Calculated properties

## BaAl2ZrO6 (P4/mmm)
HSE03 results
computed bandgap: 2.80 eV

## LaLuAl₂O₆ (#155)
HSE06@PBE results
computed bandgap: 7.01 eV

## Al₃B₃N₅As (#156)
LDA results
remark: doubtful: the cells may differ in a second way, such as a distortion that only some of them made, so their differences needn't come from the stated change
computed bandgap: 0.00 eV

## As2Se3 (C2/m), +2% uniaxial strain along [001]
HSE06@PBE results
remark: doubtful: the k-points may have missed a band edge, or a crossing of bands
computed bandgap: 0.97 eV
measured: As2Se3 (P21/c): band gap = 1.99 eV (an indirect gap, at 10 K, by electroabsorption, on a single crystal)

## wolframite-type ScTaO4 (P2/c), +3% uniaxial strain along [001]
GLLB-SC results
computed bandgap: 6.71 eV

## BaBiS₂F (#129), on the lattice of SrBiS2F
PBE+D3(BJ) results
computed bandgap: 0.77 eV

## LaOH (#70), at 3 GPa
HSE06 results
computed bandgap: 3.20 eV

## In4P3Sb (Amm2), +1.2% uniaxial strain along [010]
LDA results
computed bandgap: 0.00 eV